DFT-LDA run on rutile FeF2 [P42/mnm] finished: formation energy = -1.95 eV per atom [lab value: formation enthalpy -707.1 kJ/mol (tetragonal, 298 K)]
HSEsol run on ZnNd2BaO5 [I4/mcm, no. 140] finished: formation energy = -2.95 eV per atom
HSE06+D3 run on CsCl-type CuY finished: formation energy = -0.21 eV per atom [lab value: formation enthalpy -39 kJ/mol]
vdW-DF-cx run on andradite (Fe2Ca3Si3O12) finished: formation energy = -2.69 eV per atom [lab value: formation enthalpy -5761.6 kJ/mol, or -2.9857 eV/atom (andradite, 298 K)]
rVV10 run on brannerite-type magnesium metavanadate finished: formation energy = -2.64 eV per atom [lab value: formation enthalpy -2200 kJ/mol (298 K, Kubaschewski's thermochemical tables)]
DFT (r2SCAN) run on SnZrS3 [Pnma, no. 62] finished: formation energy = -1.29 eV per atom
r2SCAN+D3 run on beta-NaFeO2-type lithium gallium sulfide finished: formation energy = -1.21 eV per atom
SCAN run on scheelite-type CaMoO4 [I41/a] finished: formation energy = -2.77 eV per atom [lab value: formation enthalpy -1541.4 kJ/mol (single crystal, 298 K)]